AlB2-type MnB2 [P6/mmm] / PBE+D3 / spin moment of Mn: 2.13 μB [observed: ordered moment 2.6 μB (powder, for Mn, neutron diffraction)]
rock-salt EuS [Fm-3m] / revPBE (remark: the same as without the splitting, since it is a metal in revPBE) / highest phonon at Γ with LO-TO splitting: 180 cm⁻¹ [observed: zone-centre LO phonon 266.5 cm⁻¹ (cubic, IR measurement)]
filled skutterudite LaOs4Sb12 / r2SCAN0 / volume: 23.5 Å³/atom
SmPd2Al3 [P6/mmm] / LAK / formation energy: -0.81 eV/atom
villiaumite (NaF) / HSE06 / lattice constant a: 4.642 Å [observed: a = 4.619 Å (villiaumite)]
AgIO3 [Pca21], on the r2SCAN+rVV10 structure / B3LYP / theoretical least direct gap: 4.21 eV [observed: band gap 3.4 eV (approximate value)]
Ag / PET-OMAD, Reuss's bound at 300 K, on a structure that the potential relaxed and DFT didn't / bulk modulus: 107 GPa [observed: bulk modulus 101 GPa]
powellite (CaMoO4) / HSEsol / highest phonon at Γ with LO-TO splitting: 955 cm⁻¹
MoPt [Pmma] / B3LYP / volume: 15.6 Å³/atom
SbSBr [Pnma] / r2SCAN0 / theoretical band gap: 3.35 eV [observed: optical gap 2.2 eV (approximate, light absorption)]
Na [Im-3m] / PBEsol, Reuss's bound at 300 K, on the crystal relaxed again in that / bulk modulus: 7 GPa [observed: bulk modulus 6.8 GPa (isothermal)]
dimorphite (As4S3) / HSE06+D3 / lattice constant a: 8.864 Å / lattice constant b: 7.678 Å / lattice constant c: 10.002 Å [observed: a = 11.21, b = 9.9, c = 6.58 Å (diffraction, on the paper's own axes)]
LiSrBO3 [P2_1/c], at the r2SCAN geometry / an optimally tuned hybrid with spin-orbit coupling / theoretical least direct gap: 8.25 eV
marcasite-type FeSe2 / r²SCAN / formation energy: -0.30 eV/atom [observed: formation enthalpy -109 kJ/mol (give or take 0.052, at 298 K)]
rhombohedral CrBr3 / PET-OMat, harmonic, on a structure that the potential relaxed and DFT didn't (remark: without LO-TO splitting) / highest zone-center phonon: 285 cm-1 [observed: highest zone-centre phonon 278 cm⁻¹ (rhombohedral BiI3 type, single crystal, Raman spectroscopy)]
KCl / r2SCANh / formation energy: -2.25 eV/atom [observed: formation enthalpy -437 kJ/mol (298 K)]
Gd2CuO4 [I4/mmm] / HSEsol / theoretical least direct gap: 2.96 eV
wurtzite-stannite Cu2CdGeS4 / vdW-DF2 / formation energy: -0.47 eV/atom
Mg3(BO3)2 [Pnnm] / PBE+D3 / volume: 9.3 Å³/atom [observed: volume 9.29 Å³/atom (diffraction)]
chalcopyrite CdSiAs2 [I-42d], at the r2SCAN geometry / HISS / theoretical least direct gap: 1.82 eV [observed: band gap 1.6 eV (chalcopyrite, 298 K)]
Pb [Fm-3m] / HSE06+D3 / elastic constant C33: 62.4 GPa / elastic constant C44: 23.2 GPa / elastic constant C66: 23.2 GPa [observed: C44 14.4 GPa (single crystal, 293 K, ultrasonic)]
Na2Ti2As2O [I4/mmm] / BLYP (remark: in its own antiferromagnetic order) / magnetic moment: 0.00 μB/atom
Hg3AsS4Cl [P6_3mc] / SCAN / lattice constant a: 7.472 Å / lattice constant c: 9.236 Å [observed: a = 7.451, c = 9.003 Å (hexagonal)]
ferroelectric Sn2P2S6 / PBE / lattice constant a: 6.667 Å / lattice constant b: 7.701 Å / cell angle β: 123.91 degrees [observed: a = 6.529, b = 7.485, c = 11.317 Å (on the paper's own axes)]
HgIn2S4 [Fd-3m] / HSEsol / theoretical band gap: 1.51 eV [observed: band gap 1.64 eV (300 K, optical transmission)]
perovskite KNiF3 [Pm-3m] / B3LYP / isotropic shear modulus: 41.5 GPa / isotropic Young's modulus: 106 GPa / isotropic Poisson's ratio: 0.277 / elastic constant C11: 145 GPa / elastic constant C12: 46.3 GPa / elastic constant C13: 46.3 GPa [observed: shear modulus 45.6 GPa (perovskite, 298 K, Hill average of measured single-crystal constants, ultrasonic pulse), Poisson's ratio 0.273 (cubic perovskite, 298 K, Hill average of measured single-crystal elastic constants, ultrasonic pulse)]
ErSi2 [P6/mmm] / HSE06 / volume: 18.5 Å³/atom
cubic perovskite KMgF3 / revPBE+D3 (remark: the highest of several) / LO phonon at Γ: 532 cm⁻¹
wurtzite ZnS [P6_3mc] / PBE+D3 / theoretical least direct gap: 2.24 eV [observed: band gap 3.91 eV (2H, 2 K, gap at Gamma)]
BaCuSF [P4/nmm] / r²SCAN / lattice constant a: 4.108 Å / lattice constant c: 9.106 Å [observed: a = 4.123, c = 9.033 Å]
NaCl-type YbSe / LAK / isotropic shear modulus: 41.7 GPa / isotropic Young's modulus: 99.9 GPa / isotropic Poisson's ratio: 0.197 / elastic constant C11: 136 GPa / elastic constant C12: 14.7 GPa / elastic constant C13: 14.7 GPa
B2 TiOs [Pm-3m] / vdW-DF3-opt2 / lattice constant a: 3.075 Å [observed: a = 3.077 Å (B2)]